First-principles data

1. GeMg₂Se₄ (Pnma): r2SCANh calculated electronic band gap 2.49 eV [expt.: band gap 2.02 eV (orthorhombic, single crystal)]
2. δ-titanium(II) hydride (Fm3̄m): RPBE lattice parameter a 4.454 angstrom [expt.: a = 4.44 Å (fcc, made by self-propagating combustion synthesis, X-ray diffraction)]
3. cubic dimagnesium stannide: optB86b-vdW atomic volume 25.9 Å3/atom [expt.: volume 25.80 Å³/atom (diffraction)]
4. LaIn3 (Pm-3m): B3LYP T_D 204 K [expt.: Debye temperature 168.5 K (calorimetric, from lattice specific heat above 20 K)]
5. CuDyGe (P6₃mc): optB88-vdW atomic volume 18.9 Å3/atom
6. B20 GaPd: DFT (PBEsol) atomic volume 14.5 Å3/atom [expt.: volume 14.68 Å³/atom (295 K, diffraction)]
7. AlCNb₂ MAX phase (P6₃/mmc): r2SCAN+rVV10 lattice parameter a 3.097 angstrom, c lattice constant 13.937 angstrom [expt.: a = 3.1, c = 13.8 Å (MAX phase)]
8. m-gallium monotelluride, structure from r2SCAN with the rVV10 vdW correction: r2SCAN+rVV10 with independent particles and HSE06's gap ε_∞ 8.94 [expt.: electronic permittivity 6.2]